DFT results

Formula & Symmetry & System & measured & Functional & Remark & Result \\
\hline
double perovskite Ba2MgMoO6 & - & antimony substituting for magnesium, 1/4 substitution & undoped Ba2MgMoO6 (Fm-3m): band gap = 2.7 eV (powder, diffuse reflectance) & DFT-r2SCAN & - & computed widest gap near the Fermi level 2.063 eV; computed gap between filled and empty levels 0.000 eV \\
MnAlF5 & Cmcm, No. 63 & - & MnAlF5 (phase not stated): ordered moment = 4.05 μB (for Mn, 1.2 K) & DFT-HSE06 & - & computed widest gap near the Fermi level 5.794 eV; computed gap between filled and empty levels 5.794 eV; largest spin moment on one atom 4.405 μB \\
Pb3Sn2S3Se2 & Cm, No. 8 & neutral sulfur-on-selenium antisite (next to 3 Pb and 3 Sn), 30-site supercell & - & DFT-HSE06 & doubtful: the cells may differ in a second way, such as a distortion that only some of them made, so their differences needn't come from the stated change & computed widest gap near the Fermi level 0.465 eV; computed gap between filled and empty levels 0.465 eV \\
Cs2TlTiCl6 & Fm-3m, No. 225 & ruthenium substituting for titanium, 1/4 substitution & - & DFT-HSE06 & doubtful & computed widest gap near the Fermi level 1.267 eV; net spin moment of the cell 2 μB; largest spin moment on one atom 0.902 μB \\
Bi2Ge3O9 & P63/m, No. 176 & titanium substituting for germanium, 1/6 substitution & - & DFT-r2SCAN & - & computed widest gap near the Fermi level 3.674 eV; computed gap between filled and empty levels 3.674 eV \\
ScIn2AlN4 & R-3m, No. 166 & neutral interstitial oxygen atom, 32-site supercell & - & RS-DDH & - & computed widest gap near the Fermi level 2.422 eV; computed gap between filled and empty levels 2.422 eV \\
Cd4Hg2Se3Te3 & P3m1 & Ag substituting for Hg (next to 1 Se and 3 Te), 1 in 6 & - & PBE0 & - & computed widest gap near the Fermi level 0.365 eV; computed gap between filled and empty levels 0.000 eV \\
magnesium hafnate (MgHfO3) & R-3, No. 148 & neutral missing hafnium atom, 40-site supercell & - & DFT-HSE06 & - & computed widest gap near the Fermi level 3.923 eV; computed gap between filled and empty levels 0.000 eV; net spin moment of the cell 4 μB; largest spin moment on one atom 0.758 μB \\
Mg2WO5 & Cmcm & S substituting for O (3-fold site), 1 in 30 & - & DFT-PBEsol & - & computed widest gap near the Fermi level 1.927 eV; computed gap between filled and empty levels 1.927 eV \\
K2HN3C3O3 & Cmcm, No. 63 & silicon substituting for carbon (site 2 of 2), 1/6 substitution & undoped K2HN3C3O3 (Cmcm): optical gap = 4.94 eV (UV absorption cut-off edge) & B1WC & - & computed widest gap near the Fermi level 5.463 eV; computed gap between filled and empty levels 5.463 eV \\
Al7P2As3Sb2 & R3m & - & - & DFT-PBEsol & - & computed widest gap near the Fermi level 0.247 eV; computed gap between filled and empty levels 0.247 eV \\
Cs2AsTe3 & P21/c, No. 14 & neutral missing arsenic atom, 24-site supercell & - & evGW0@r²SCAN & doubtful & computed widest gap near the Fermi level 1.231 eV \\
Al3P2As & Cmc21 & Pb substituting for Al (site 2 of 3), 1 in 36 & - & DFT-HSE06 & - & computed widest gap near the Fermi level 1.610 eV; computed gap between filled and empty levels 0.000 eV \\
GaAlBAs3 & Pm & - & - & PBEsol+D3 & - & computed widest gap near the Fermi level 0.605 eV; computed gap between filled and empty levels 0.605 eV \\
BaCuAs & P213 & Ca substituting for Ba, 1 in 16 & - & HSE12+SOC & - & computed widest gap near the Fermi level 1.527 eV; computed gap between filled and empty levels 1.527 eV \\
GeSi2C2Sn & P1, No. 1 & - & - & DFT-HSE06 & - & computed widest gap near the Fermi level 0.397 eV; computed gap between filled and empty levels 0.397 eV \\
sodium manganese orthosilicate (Na2MnSiO4) & Pc, No. 7 & strontium substituting for sodium (site 1 of 2), 1/8 substitution & - & N12 & doubtful: the moment doesn't fit the electron count, so bands are partly filled on this k-mesh & computed widest gap near the Fermi level 1.400 eV; computed gap between filled and empty levels 0.000 eV \\
hexagonal gadolinium indate & - & - & - & DFT-HSE06 & - & computed widest gap near the Fermi level 3.452 eV; computed gap between filled and empty levels 3.452 eV; largest spin moment on one atom 6.943 μB \\
Cd3SeTe2 & P-4m2 & - & - & DFT-HSE06 & - & computed widest gap near the Fermi level 1.343 eV; computed gap between filled and empty levels 1.343 eV \\
MgScNO & P4/mmm, No. 123 & neutral missing nitrogen atom, 32-site supercell & - & DFT-HSE06 & - & computed widest gap near the Fermi level 1.113 eV; computed gap between filled and empty levels 0.000 eV \\
Ac3O4I & P4/mmm, No. 123 & neutral oxygen self-interstitial, 32-site supercell & - & DFT-HSE06 & - & computed widest gap near the Fermi level 2.516 eV; computed gap between filled and empty levels 2.516 eV \\
Cu2ZnSnS4 & I-4 & W substituting for Sn, 1 in 4 & - & DFT-HSE06 & - & computed widest gap near the Fermi level 0.943 eV; computed gap between filled and empty levels 0.943 eV; net spin moment of the cell 2 μB; largest spin moment on one atom 1.189 μB \\
In3Ga2Al2As7 & P1, No. 1 & - & - & TPSSh & - & computed widest gap near the Fermi level 1.065 eV; computed gap between filled and empty levels 1.065 eV \\
In3AlP4 & I-42m & Zn substituting for In (site 1 of 2), 1 in 12 & In3AlP4 (alloy, P63mc): band gap = 2.05 eV (nanostructure, 300 K, cathodoluminescence) & DFT-r2SCAN & - & computed widest gap near the Fermi level 1.737 eV; computed gap between filled and empty levels 0.000 eV \\
Pb3Se2Te & P2/m & neutral Te vacancy, 24-atom cell & - & evGW@r²SCAN & - & computed widest gap near the Fermi level 0.260 eV; computed gap between filled and empty levels 0.225 eV \\
AgZn2InTe4 & I-42m, No. 121 & - & - & DD-RSH-CAM & - & computed widest gap near the Fermi level 1.749 eV; computed gap between filled and empty levels 1.749 eV \\
pyrite-type magnesium dioxide & - & zirconium substituting for magnesium, 1/8 substitution & MgO2 (Pa-3): optical gap = 4.41 eV (nanostructure, UV-Vis absorption) & DFT-PBEsol & - & computed widest gap near the Fermi level 2.093 eV; computed gap between filled and empty levels 2.093 eV \\
Ra2TlTaO6 & Fm-3m, No. 225 & - & - & HSEsol & - & computed widest gap near the Fermi level 3.904 eV; computed gap between filled and empty levels 3.904 eV \\
ZnTeMoO6 & P21212, No. 18 & vanadium substituting for molybdenum, 1/4 substitution & - & HISS & - & computed widest gap near the Fermi level 2.778 eV; computed gap between filled and empty levels 1.507 eV; net spin moment of the cell 1 μB; largest spin moment on one atom 0.249 μB \\
n = 2 Ruddlesden–Popper Sr3Ti2O7 & - & sulfur substituting for oxygen (site 1 of 3), 1/28 substitution & undoped Sr3Ti2O7 (I4/mmm): band gap = 3.44 eV (powder, 295 K, diffuse reflectance) & HISS & - & computed widest gap near the Fermi level 3.456 eV; computed gap between filled and empty levels 3.456 eV \\
Te2Se & R3m & neutral Te vacancy (6-fold site), 48-atom cell & - & Hartree-Fock & - & computed widest gap near the Fermi level 5.779 eV; computed gap between filled and empty levels 5.779 eV \\
In8Te2Se3S3 & Pm, No. 6 & - & - & DD-r²SCANH & - & computed widest gap near the Fermi level 1.596 eV; computed gap between filled and empty levels 1.596 eV \\